trigonal V2W3CN4 in P3m1, trigonal; PBEsol; cell volume per atom 9.5 Å^3/atom
trigonal InCdVBr6 in P312, trigonal; PBEsol; cell volume per atom 30.4 Å^3/atom
trigonal ZrNb2Si2C5 in P3m1, trigonal; r2SCAN; cell volume per atom 13.1 Å^3/atom
TaAgCo2 in P4/mmm; rSCAN; cell volume per atom 13.8 Å^3/atom
orthorhombic BaCaBeSb2 in Cmc21, orthorhombic, P = 1 GPa; PBEsol; cell volume per atom 28.2 Å^3/atom
tetragonal BaZn2GeSi in I4mm, tetragonal; LDA; cell volume per atom 19.7 Å^3/atom
PdCo8 in I4/mmm, +2% biaxial strain in the (001) plane; HSEsol (remark: doubtful: the cells may be in different spin or electronic states, so their differences needn't come from the stated change); cell volume per atom 11.7 Å^3/atom
Ti in P6/mmm, -1.2% uniaxial strain along [1-100]; GFN1-xTB (tight binding); cell volume per atom 18.2 Å^3/atom; vs experiment: unstrained Ti (P63/mmc): volume 17.66 Å³/atom (diffraction)
monoclinic BaSr3Mg2As4 in Cm, monoclinic; LDA; cell volume per atom 28.4 Å^3/atom
tetragonal BaPtTe in I41md, tetragonal; PBEsol; cell volume per atom 28.1 Å^3/atom
tetragonal SiS2 in I-42d; PET-OMAD-S+D3(BJ) (machine-learned potential); cell volume per atom 20.2 Å^3/atom; vs experiment: volume 21.34 Å³/atom (diffraction)
monoclinic NaY2AgSe4 in P2/m, monoclinic, under uniaxial strain of -2% in the [010] direction; SevenNet-l3i5 (machine-learned potential); cell volume per atom 25.1 Å^3/atom